First-principles data

DFT-PBE run on InCuCoSb (Pmn21, #31) finished: mean atomic volume = 18.1 A^3/atom
PW91 run on cassiterite (SnO2), -1.5% biaxial strain in the (001) plane finished: mean atomic volume = 12.7 A^3/atom; vs measured: unstrained SnO2 (P42/mnm): volume 11.91 Å³/atom (diffraction)
DFT-PBEsol run on CdZnSeTe (P3m1, #156) finished: mean atomic volume = 28.1 A^3/atom
DFT-r2SCAN run on Ba2Sb2O5 (P21/c, #14) finished: mean atomic volume = 17.9 A^3/atom
PET-OMAD-S (machine-learned potential) run on Mo2W (C2/m, #12), -1% biaxial strain in the (001) plane finished: mean atomic volume = 15.3 A^3/atom
DFT (LDA) run on TiHfS4 (P-3m1, #164), -1% biaxial strain in the (0001) plane finished: mean atomic volume = 18.7 A^3/atom
WC run on tetragonal PbTiO3 (P4mm) finished: mean atomic volume = 12.3 A^3/atom; vs measured: volume 12.68 Å³/atom (298 K, diffraction)
DFT (LDA) run on AlInSb2 (P-4m2, #115) finished: mean atomic volume = 31.1 A^3/atom
PET-OMat-S (machine-learned potential) run on ZrHfO4 (P21212, #18) finished: mean atomic volume = 12.6 A^3/atom
DFT-PBE run on AlGaIn2S6 (P-6m2, #187) finished: mean atomic volume = 21.4 A^3/atom
DFT-PBEsol run on Cr2SbTe (P-6m2, #187) finished: mean atomic volume = 20.1 A^3/atom
DFT-PBE run on Sn2Ge3C3 (Pm, #6) finished: mean atomic volume = 17.2 A^3/atom
PBE+D3(BJ) run on GaInSSe (P-6m2, #187) finished: mean atomic volume = 25.1 A^3/atom
DFT-PBE run on RuSbAs (Pmn21), -2% biaxial strain in the (010) plane finished: mean atomic volume = 18.9 A^3/atom
DFT-PBEsol run on TlMo3Te3 (P63/m, #176) finished: mean atomic volume = 24.9 A^3/atom; vs measured: volume 25.20 Å³/atom (diffraction)
PET-OMat-S (machine-learned potential) run on Pd3Co5 (C2/m, #12) finished: mean atomic volume = 12.7 A^3/atom